Task: estimate the r2SCAN+D3(BJ) result for monoclinic Bi1 Sb1 Se1 Te2 [C2/m] (-3% biaxial strain in the (100) plane).
Answer: calculated minimum direct band gap 0.312 eV

Q: What does rev-vdW-DF2 give for MgSnSSe [P-6m2] (at 4.5 GPa)?
A: The a-axis length is 3.939 Å, the cell parameter along the c axis is 15.91 Å, the ρ_calc is 3.946 g/cm³, the average nearest-neighbour interatomic distance is 2.510 Å, the smallest first-neighbour distance of magnesium is 2.295 Å and the maximum distance from Mg to its first-shell neighbors is 2.295 Å.

Task: estimate the MACE-MPA-0 (machine-learned potential) result for orthorhombic Co1 Fe2 Ni9 [Cmmm].
Answer: volume 11.1 A^3/atom

Q: What does PBE give for a two-dimensional structure of Ge1 S1 Se1?
A: The average nearest-neighbour interatomic distance is 2.483 Å, the out-of-plane distance between the outermost atoms is 3.080 Å, the a-axis length is 3.545 Å, the b-axis lattice constant is 6.109 Å and the average of the 6 shortest interatomic distances from the Ge site is 2.507 Å.

Task: estimate the LDA result for hexagonal Al1 As1 B1 N1 [P-6m2] (-0.5% biaxial strain in the (0001) plane).
Answer: hole effective mass (harmonic mean over directions) 0.204 m₀, ΔE vs. the undeformed cell 1.393 meV atom⁻¹ and direction-averaged in-plane stress σ_ip (positive for tension) -2.876 GPa

Task: estimate the MACE-MPA-0 (machine-learned potential) result for orthorhombic Se4 Sn1 Zr1 [Imma].
Answer: volume 28.2 A^3/atom

Q: What does PBEsol give for a two-dimensional structure of Ge1 S2 (+3% uniaxial strain in its plane, at right angles to a shortest lattice vector, other dimensions held)?
A: The average nearest-neighbour interatomic distance is 2.250 Å, the out-of-plane distance between the outermost atoms is 2.823 Å, the smallest first-neighbour distance of sulfur is 2.242 Å and the maximum distance from S to its first-shell neighbors is 2.265 Å.

Q: What does rev-vdW-DF2 give for rhombohedral Ga1 In1 P1 Sb1 [R3m] (+0.8% uniaxial strain along [0001])?
A: The ΔE vs. the undeformed cell is 0.486 meV atom⁻¹ and the uniaxial tensile stress (negative in compression) is 0.765 GPa.

Task: estimate the PBEsol result for rhombohedral C2 Nb1 Ti1 W1 [R3m].
Answer: calculated band gap 0.00 eV

Q: What does GLLB-SC give for a two-dimensional structure of ordered W0.5Mo0.5Te2 (+6% uniaxial strain along a shortest lattice vector, other dimensions held)?
A: The electron effective mass m* is 0.35 m₀.

Q: What does PBEsol give for cubic Cd2 Nb2 O7 [Fd-3m]?
A: The calculated band gap is 1.97 eV.

Q: What does PBE+D3(BJ) give for trigonal Al1 In2 S2 Te2 [P3m1]?
A: The DOS at the Fermi level is 0.424 states/eV per atom.

Q: What does HSE06 give for rhombohedral MoS2 (+2.4% uniaxial strain along [11-20], other dimensions held)?
A: The calculated minimum direct band gap is 2.089 eV.

Q: What does PBEsol give for monoclinic Co1 Fe9 Pd1 Pt1 [Pm] (-1.6% uniaxial strain along [001])?
A: The volume is 11.9 A^3/atom.

When Sb (Pm-3m) is measured, the volume is 31.55 Å³/atom (diffraction).
Q: What does AM05 give for simple cubic Sb?
A: The volume is 29.0 A^3/atom.

Experiment gives O1 Zn1 (phase not stated) a band gap of 3.2 eV (near room temperature).
Q: What does PBE+D3(BJ) give for hexagonal O1 Zn1 [P63/mmc]?
A: The calculated band gap is 0.69 eV.

Task: estimate the LAK result for C54 TiSi2 [Fddd] (at 4.5 GPa).
Answer: mean density of states in a window of roughly ±0.2 eV centred on E_F 0.327 states/eV per atom

Experimentally, unstrained Te (P3121) has a band gap of 0.33 eV.
Task: estimate the AM05 result for trigonal Te [P3121] (+2% biaxial strain in the (0001) plane, other dimensions held) (remark: doubtful: the gap is so narrow that the bands may be crossed or inverted).
Answer: calculated minimum direct band gap 0.075 eV

In the lab, unstrained CrTe (P63/mmc) shows a volume of 21.31 Å³/atom (diffraction).
Task: estimate the LDA result for NiAs-type CrTe (+1.2% biaxial strain in the (11-20) plane).
Answer: volume 21.2 A^3/atom

Experiment gives unstrained HfO2 (phase not stated) an electronic permittivity of 4 (from refractive index squared) and a refractive index of 2.08 (at 480 nm).
Task: estimate the PBEsol result for tetragonal HfO2 (+2% biaxial strain in the (001) plane, other dimensions held).
Answer: orientationally averaged electronic relative permittivity ε_r,∞ 5.001, long-wavelength index of refraction (isotropic average) 2.236 and optical birefringence (extraordinary minus ordinary) -0.156

Task: estimate the WC result for T′-La2PdO4 [I4/mmm].
Answer: calculated band gap 0.00 eV

Task: estimate the MACE-MPA-0 (machine-learned potential) result for monoclinic Bi3 Li2 Na1 S6 [C2/m] (-1.5% biaxial strain in the (010) plane).
Answer: ΔE vs. the undeformed cell 2.646 meV atom⁻¹ and direction-averaged in-plane stress σ_ip (positive for tension) -1.272 GPa

Task: estimate the PBEsol result for LaSc3N4 [Cmmm] (P-1 order).
Answer: calculated band gap 0.00 eV

Task: estimate the HSE03 result for a sheet of SnTiSe4 (remark: doubtful: this k-mesh is coarse for a metal).
Answer: work function Φ 5.72 eV

Q: What does PBE0@PBE give for β-Ge3N4 (+0.5% biaxial strain in the (0001) plane)?
A: The calculated minimum direct band gap is 4.058 eV.

Q: What does PBE+D3 give for trigonal As1 Bi1 I1 P1 [P3m1] (at 2 GPa)?
A: The calculated band gap is 0.00 eV.

Q: What does HSE06 give for cubic Hg3 Sb2 [Pn-3m]?
A: The calculated band gap is 0.00 eV.

Task: estimate the AM05 result for trigonal Al1 In1 N3 Sc1 [P3m1] (+3.6% shear strain between [1-100] and [0001]).
Answer: hole effective mass (harmonic mean over directions) 0.572 m₀

Task: estimate the PBE result for ZnSnN2 [P-4m2].
Answer: volume 13.9 A^3/atom

Q: What does rev-vdW-DF2 give for trigonal S3 Se1 Ti1 W1 [P3m1]?
A: The volume is 18.9 A^3/atom.

Q: What does MACE-MPA-0 (machine-learned potential) give for orthorhombic C2 V1 W1 [Pmm2] (remark: without LO-TO splitting)?
A: The highest optical phonon frequency at Γ is 606 cm-1.

Q: What does PBE give for trigonal N3 Nb1 Ti2 [P-3m1] (-1.2% biaxial strain in the (0001) plane)?
A: The mean density of states in a window of roughly ±0.2 eV centred on E_F is 0.454 states/eV per atom and the direction-averaged in-plane stress σ_ip (positive for tension) is -5.071 GPa.